Computed values

| Formula | Symmetry | System | lab value | Method | Result |
|---|---|---|---|---|---|
| rhombohedral N4NbTi2Zr | No. 160 | (11-20) face, 4.6 Å thick film | - | PBEsol | mean nearest-neighbour (NN) spacing 2.077 angstrom; film thickness (nucleus to nucleus) 3.081 angstrom; minimum atomic pair distance r_min 1.992 angstrom |
| ZrP2 | Pnma | (010) surface, 5.2 Å film | - | PBEsol | workfunction 4.20 eV |
| tetragonal AuCo | No. 123 | - | - | RPBE | polycrystalline longitudinal sound velocity 3.740 km/s; polycrystalline shear wave velocity 1.615 km/s; elastic-constant Debye temperature TD 219.2 K |
| Bi2Te3 | R-3m | sheet, 3 layers | Bi2Te3 (rhombohedral tetradymite, R-3m): band gap 0.14 eV (film, 10 layers, 300 K, ARPES) | HSE06@PBE | theoretical VBM–CBM gap 0.72 eV |
| Hf3ZrO8 | Pmm2 | Bi substituting for Hf (site 1 of 2), 1 in 6 | - | HSE06 | theoretical largest spacing between adjacent energy levels near the Fermi level 3.715 eV; theoretical HOMO-LUMO energy gap ΔEHL 0.920 eV; total spin magnetic moment of the cell 1 μB; largest atomic spin magnetic moment 0.144 μB |
| Mo3SnTe8 | Pm | sheet, 1 layer | - | LDA | theoretical VBM–CBM gap 0.00 eV |
| cubic AgTi3 | No. 221 | - | - | r2SCAN | formation energy 0.12 eV atom⁻¹ |
| Ba2CaMoO6 | Fm-3m | - | - | PBEsol | theoretical min. direct gap 2.153 eV |
| triclinic ordered GaSe0.625S0.375 | No. 1 | Br(S) center (site 2 of 3), site fraction 1/6 | - | SevenNet-l3i5+D3(BJ) (machine-learned potential) | substitutional energy 0.19 eV |
| orthorhombic Nb2W3 | No. 69 | (010) face, 4.5 Å thick film | - | r2SCAN | density of states within about 0.2 eV of the Fermi energy 1.123 states/eV per atom |
| CSeY2 | - | (11-20) surface slab, slab thickness of about 7 Å, indexed in the ordered cell, Se atoms nearest the surface replaced with Te | - | PBE | ionization energy 3.64 eV |
| SiO2 | P1 | P substituting for O (site 1 of 8), 1 in 16 | - | HSE06@PBE | theoretical HOMO-LUMO energy gap ΔEHL 2.824 eV; total spin magnetic moment of the cell 1 μB; largest atomic spin magnetic moment 0.312 μB |